Computed values

HISS gives TiAu5 (space group P-62m) (remark: without LO-TO splitting) a top zone-centre optical mode of 207 cm⁻¹.

MACE-MPA-0 (machine-learned potential) gives SrSnHgO2I2 (space group Cm) (remark: without LO-TO splitting) a top zone-centre optical mode of 445 cm⁻¹.

WC gives TiAgIn (space group F-43m) a highest Γ-point phonon frequency of the simulation cell of 227.0 cm⁻¹.

evGW@r²SCAN predicts that Cs2AgTlF6 (space group Fm-3m) has a calculated band gap of 4.0 eV.

TASK predicts that CuAgGa4As2S4 (space group C222) has an orientationally averaged effective hole mass (harmonic average) of 0.401 mₑ.

HSE03+SOC predicts that Ta9Sn2Pb (space group C2/m) (under biaxial strain of -3.6% in the (100) plane) has a volume of 18 Å³/atom.

DFT (r2SCAN) gives γ-Ge3N4 (space group Fd-3m) (-2% uniaxial strain along [001]) (remark: without LO-TO splitting) a top zone-centre optical mode of 864 cm⁻¹. As measured, unstrained Ge3N4 (Fd-3m) has a highest zone-centre phonon of 856 cm⁻¹ (powder, Raman spectroscopy).

OFR2 predicts that L12 MnPt3 has a volume of 15 Å³/atom. When it is measured, the volume is 14.80 Å³/atom (diffraction).